CaTiFe4 (space group F-43m) / rev-vdW-DF2 (remark: doubtful) / magnetization M 0.86 Bohr magnetons per atom
intermetallic CoAl (space group #198) / SCAN / magnetization M 0.23 Bohr magnetons per atom
VNbO₄ (vanadium niobium oxide) (space group #65), ε_[100] = -3%, uniaxial / DFT-PBEsol / magnetization M 0.31 Bohr magnetons per atom
intermetallic MnRu₃ (space group #65) / RPBE / magnetization M 1.05 Bohr magnetons per atom
Cr₃SnN (chromium tin nitride) (space group #166), -1% (112̄0) biaxial strain / DFT-PBE / magnetization M 0.00 Bohr magnetons per atom
Ba₂SrIrO₆ (barium strontium iridium oxide) (space group #225) / DFT-PBE (remark: not the ground state) / magnetization M 0.27 Bohr magnetons per atom
Cd₂CrO₄ (cadmium chromium oxide) (space group #69) / DFT-PBEsol (remark: not the ground state) / magnetization M 0.00 Bohr magnetons per atom
CoZnCr4O8 (space group F-43m) / PBE+U / magnetization M 0.64 Bohr magnetons per atom
intermetallic CoCuAl₂ (space group #123) / DFT (LDA) / magnetization M 0.00 Bohr magnetons per atom
Rb₂Cr₂Ni₂O₇ (rubidium chromium nickel oxide) (space group #162) / PBE+U / magnetization M 0.00 Bohr magnetons per atom
ScCuMn₂S₄ (scandium copper manganese sulfide) (space group #123) / DFT-PBEsol / magnetization M 0.32 Bohr magnetons per atom
SrMn₉P₅ (strontium manganese phosphide) (space group #194) / DFT-PBE / magnetization M 0.57 Bohr magnetons per atom
MnFePtNi (space group Pmmm), +2.4% biaxial strain in the (010) plane, other dimensions held / DFT-PBEsol / magnetization M 1.84 Bohr magnetons per atom
Mn₃Ge (manganese germanide) (space group #221) / DFT (LDA) / magnetization M 1.17 Bohr magnetons per atom [experiment: Mn3Ge (D0_22, I4/mmm): saturation moment per atom 0.23 μB (298 K, composition Mn3.4Ge)]
intermetallic LaNiIn₂ (space group #63) / DFT-PBE / magnetization M 0.00 Bohr magnetons per atom
hexagonal Mn5Si3 (space group P63/mcm) / AM05 / magnetization M 1.40 Bohr magnetons per atom
intermetallic CoPd (space group #187) / DFT-PBEsol (remark: doubtful: the k-mesh, or the interpolation on it, may be too coarse) / magnetization M 1.13 Bohr magnetons per atom [experiment: CoPd (Fm-3m): saturation moment per atom 1.16 μB (extrapolated to 0 K and infinite field, magnetic induction)]
Ni₄W₃MoO₁₆ (nickel tungsten molybdenum oxide) (space group #5) / DFT-r2SCAN / magnetization M 0.00 Bohr magnetons per atom
TiCrN₂ (titanium chromium nitride) (space group #227) / DFT (LDA) / magnetization M 0.45 Bohr magnetons per atom
Sr₂TiRuO₆ (strontium titanium ruthenium oxide) (space group #87), keeping the Sr₂HfRuO₆ lattice / DFT-r2SCAN / magnetization M 0.20 Bohr magnetons per atom
intermetallic FeCoPtNi (space group #47), ε_[010] = -2%, uniaxial / DFT-PBE / magnetization M 1.38 Bohr magnetons per atom [experiment: unstrained FeCoPtNi (alloy, Fm-3m): saturation moment per atom 1.452 μB (50 K, isothermal magnetization)]
Co2TcO4 (space group Imma) / PBE+U / magnetization M 0.42 Bohr magnetons per atom
cubic perovskite SrRuO₃ / WC (remark: doubtful) / magnetization M 0.32 Bohr magnetons per atom [experiment: SrRuO3 (perovskite): saturation moment per atom 0.32 μB (approximate, ground state)]
intermetallic Fe₂CoNi (space group #10) / DFT-r2SCAN / magnetization M 2.05 Bohr magnetons per atom